DFT results

According to DFT (PBE), a sheet of WMoO6 (+1% uniaxial strain in its plane, at right angles to a shortest lattice vector) (remark: doubtful) has an ionisation energy of 8.8 eV.

At the DFT (PBEsol) level, Ba4Mg2In2Si3Ge (Fmm2) (-0.5% uniaxial strain along [001]) shows a longest Ba–X distance (X = first-shell neighbor) of 3.656 Å and a mean transverse normal strain of 0.121 %.

At the DFT (PBEsol) level, ordered W0.5Mo0.5N (P3m1) (+1.2% [11-20] uniaxial strain) shows an atomic volume of 10 Å³ per atom.

At the DFT (PBEsol) level, tetrataenite (NiFe) (+3% [001] uniaxial strain) shows a mean transverse normal strain of -1.105 %.

At the DFT (PBE) level, rutile MgF2 ((001) plane strained biaxially by -2%) shows an ε(0) of 5. Experimentally, unstrained MgF2 (P42/mnm) has a static permittivity of 5.5.

At the DFT-LDA level, ordered Ge0.625Si0.375 (R3m) (+2.25% [0001] uniaxial strain) shows a directionally averaged hole effective mass (harmonic mean) of 0.098 m_0, a strain energy Es of 5.277 meV/atom and a uniaxial normal stress (compression negative) of 3.445 GPa.

According to PET-OMAD-S (machine-learned potential), rocksalt LiF has a modulus of rigidity (Hill average) of 56.23 GPa, a VRH-averaged elastic modulus E of 138.4 GPa, an elastic stiffness coefficient c11 of 143.2 GPa, an elastic stiffness coefficient c12 of 56.66 GPa, an elastic stiffness coefficient c44 of 67.00 GPa and a Hill-averaged Poisson ratio of 0.230. In the lab, it shows a shear modulus of 45 GPa, a Young's modulus of 118.64 GPa (NaCl structure, polycrystal, 298 K, Voigt-Reuss-Hill average of single-crystal constants, from single-crystal elastic constants), a C11 of 119 GPa (NaCl type, single crystal), a C12 of 42 GPa (300 K), a C44 of 62.8 GPa (cubic, single crystal, 298 K) and a Poisson's ratio of 0.214.

At the rev-vdW-DF2 level, MoReS2Te2 (P-6m2) (P = 4.5 GPa) shows an atomic volume of 20 Å³ per atom.

At the DFT-LDA level, SnPbSSe (R3m) shows a softest optical mode frequency at q = 0 (negative if unstable) of 26.31 1/cm.

According to SevenNet-0 (machine-learned potential), ordered KTa0.5Nb0.5O3 (Fm-3m) has a modulus of rigidity (Hill average) of 106.5 GPa, a VRH-averaged elastic modulus E of 265.8 GPa, a relative energy E_rel (reference: Pmm2 structure) of 3.29 meV/atom, a Hill-averaged Poisson ratio of 0.247, a longitudinal wave velocity of the polycrystalline aggregate of 7.510 km s⁻¹ and a transverse wave speed cT in a polycrystalline solid of 4.351 km s⁻¹.

At the HSE03 level, ordered Sn0.5Si0.5O2 (Cmmm) shows a calculated Eg of 3.3 eV.

At the DFT (PBEsol) level, PbSi3C2Ge2 (P3m1) shows a softest optical mode frequency at q = 0 (negative if unstable) of 48.96 1/cm.

According to DFT (PBEsol), Sc3C2F (P-3m1) has an elastic stiffness coefficient c33 of 182.2 GPa, an elastic stiffness coefficient c44 of 42.11 GPa, a Hill-averaged Poisson ratio of 0.267, a longitudinal wave velocity of the polycrystalline aggregate of 7.314 km s⁻¹, a transverse wave speed cT in a polycrystalline solid of 4.125 km s⁻¹ and a Debye temperature ΘD from the average sound velocity of 582.6 K.

At the DFT (PBE) level, ordered In0.2Ga0.6Al0.2N (Cm) (+3% [100] uniaxial strain) shows a calculated Eg of 1.1 eV.

At the PET-OMAD-S+D3(BJ) (machine-learned potential) level, TaAs2 (C2/m) shows a softest optical mode frequency at q = 0 (negative if unstable) of 122.8 1/cm.

According to DFT (PBEsol), ordered Mg0.2Zn0.8S0.8Se0.2 (R3m) has an atomic volume of 21 Å³ per atom.

At the DFT (PBE) level, a 2D sheet of BSb (remark: without LO-TO splitting) shows a top zone-centre optical mode of 703 1/cm.

According to GFN1-xTB (tight binding), ordered Ge0.25Si0.75 (P3m1) has a bulk elastic modulus of 81 GPa.

At the DFT-LDA level, HgSnSeTe (Ima2) shows an atomic volume of 26 Å³ per atom.

According to SevenNet-l3i5 (machine-learned potential), D019 Ni3Al has an atomic volume of 11 Å³ per atom.

At the DFT (PBEsol) level, ScCdInO4 (R3m) ((11-20) plane strained biaxially by -1%) shows a strain perpendicular to the (11-20) plane of 1.278 %.

According to revPBE+D3(BJ), 2H-AlN ((10-10) plane strained biaxially by +1%) has a directionally averaged hole effective mass (harmonic mean) of 0.678 m_0, a strain energy Es of 2.605 meV/atom and an avg. in-plane stress (+ = tension) of 3.994 GPa.

At the r2SCAN meta-GGA level, AlCdInO4 (R3m) (P = 7.5 GPa) shows a me* of 0.28 m_0.

At the PET-OMat-S (machine-learned potential) level, TaNbRu2 (P4mm) shows a softest optical mode frequency at q = 0 (negative if unstable) of 24.17 1/cm.

At the LDA+U level, Ba2FeNbO6 (P4/mmm) (P4/mmm order with 67% unlike pairs) shows a highest spin moment of any atom of 4.172 μ_B.

At the DFT (PBEsol) level, β-HGaO2 ((001) plane strained biaxially by -1%) shows an atomic volume of 8 Å³ per atom. In experiments on unstrained HGaO2 (Pnma), the volume is 8.19 Å³/atom (diffraction).

According to PET-OMat-S (machine-learned potential), ordered InP0.5Sb0.5 (R3m) ((0001) plane strained biaxially by -2%) has an atomic volume of 31 Å³ per atom.

At the DFT (PBEsol) level, TiRuIrAl (P4mm) ((110) plane strained biaxially by +2.4%) shows a strain energy Es of 20.81 meV/atom and an avg. in-plane stress (+ = tension) of 9.798 GPa.

At the PET-OMAD-S (machine-learned potential) level, TiHfCN (P4/mmm) (+1.6% [001] uniaxial strain) (remark: without LO-TO splitting) shows a top zone-centre optical mode of 629 1/cm.

At the DFT-LDA level, ilmenite-type MnSnO3 shows a highest spin moment of any atom of 4.738 μ_B.

At the HSE06@PBE level, ordered W0.25Mo0.75S2 (Pmm2) shows a calculated minimum vertical band gap of 1.911 eV.

At the r2SCAN+D3(BJ) level, 1T-TiSe2 (P-3m1) (-2% biaxial strain in the (0001) plane) (remark: without LO-TO splitting) shows a top zone-centre optical mode of 322 1/cm.